First-principles data

Calculations on CoNiGeSi (space group P21, #4) (+1.2% uniaxial strain along [010]) with LDA yield a near-Fermi-level density of states (DOS, window half-width ≈ 0.2 eV) of 0.435 states/eV per atom, a strain energy per atom of 0.978 meV per atom and a tension-positive uniaxial stress of 2.224 GPa.
With GFN1-xTB (tight binding), we obtain for Al4P2AsSb (space group Cm, #8) an incompressibility of 67 GPa.
With PBEsol, we obtain for ZrSiO4 (space group I41/amd, #141) (+1% biaxial strain in the (100) plane) a calculated E_gap of 4.62 eV. Experimentally, unstrained ZrSiO4 (I41/amd) has a band gap of 7.1 eV (estimate from synchrotron-excited luminescence spectra).
With PBEsol, we obtain for In5AlP5As (space group P3m1, #156) (+0.8% uniaxial strain along [1-100]) a V/N of 25.0 Å3/atom.
Calculations on Ba2PbGeO6 (space group P4/mmm, #123) (on the lattice of Ba2PbSnO6) with HSE06 yield a calculated E_gap of 0.00 eV.
With PET-OMat-S (machine-learned potential), we obtain for GaAl4BN6 (space group P3m1, #156) a formation energy of -1.09 eV atom⁻¹.
Calculations on beta-cristobalite SiO2 (space group I-42d, #122) (+1.5% biaxial strain in the (001) plane, other dimensions held) with GW (G0W0@PBE) yield a calculated E_gap of 8.75 eV. In the lab, unstrained SiO2 (quartz, P3121) shows a band gap of 9.0 eV (approximate).
With r²SCAN+D3(BJ), we obtain for Zr2P3I3 (space group Pm) a near-Fermi-level density of states (DOS, window half-width ≈ 0.2 eV) of 0.192 states/eV per atom.
With WC, we obtain for La2YLuO6 (space group P3m1, #156) an effective mass of electrons of 1.68 mₑ.
With PBE0@PBE, we obtain for YAl3N4 (space group Cmmm, #65) (+3% biaxial strain in the (001) plane, other dimensions held) a calculated minimum direct band gap of 3.713 eV.
Calculations on MoHfO4 (space group Cmmm, #65) (at 8 GPa) with LDA+U yield a total magnetic moment per atom of 0.33 μ_B/atom.
Calculations on NbWAs2P2 (space group Cm, #8) with TPSS yield a calculated E_gap of 0.00 eV.
Calculations on PtNi2 (space group Immm, #71) with PBE yield a near-Fermi-level density of states (DOS, window half-width ≈ 0.2 eV) of 1.514 states/eV per atom, a Fermi-surface average of vF of 2.675 10⁵ m/s, a spin polarization around the Fermi energy of -73.85 %, a maximum spin magnetic moment on a single atom of 0.759 Bohr magnetons, a direction-averaged Drude plasma frequency of 6.280 eV and a direction-averaged resistivity scaling figure of merit (ρ0λ) of 5.257 10⁻¹⁶ Ω m².
Calculations on C11b WSi2 (-2.25% uniaxial strain along [100]) with WC yield a V/N of 13.3 Å3/atom. Measurements on unstrained WSi2 (I4/mmm) find a volume of 13.48 Å³/atom (diffraction).
With HSE06@PBE, we obtain for Sr2HfSnO6 (space group P4/mmm, #123) a calculated E_gap of 4.47 eV.
With PET-OMat-S (machine-learned potential), we obtain for ZnSnN2 (space group R3m, #160) a formation energy of 0.08 eV atom⁻¹.